{"compound": "Cu7AgP16", "space_group": "P1", "method": "r2SCAN", "calculated E_gap [eV]": 0.99}
{"compound": "Hg4MoO5", "space_group": "P2/c", "method": "HSE06", "calculated E_gap [eV]": 1.89}
{"compound": "Bi2ZnTiO6", "space_group": "I4mm", "method": "r²SCAN+U", "calculated E_gap [eV]": 1.98}
{"compound": "CsBa2GeO4F", "space_group": "I4/mcm", "method": "DD-RSH-CAM with spin-orbit coupling", "calculated E_gap [eV]": 7.66}
{"compound": "PdSeS", "space_group": "P212121", "method": "HSE06", "calculated E_gap [eV]": 0.81, "experiment": "PdSeS (alloy, Pbca): band gap 0.65 eV"}
{"compound": "Be2SiCN4", "space_group": "I-42m", "method": "DD-r²SCANH", "calculated E_gap [eV]": 5.17}
{"compound": "SrLa2C6", "space_group": "P21", "method": "HSE06", "calculated E_gap [eV]": 1.70}
{"compound": "LiAlW2Si3N8", "space_group": "Pmma", "method": "HSE06", "calculated E_gap [eV]": 2.63}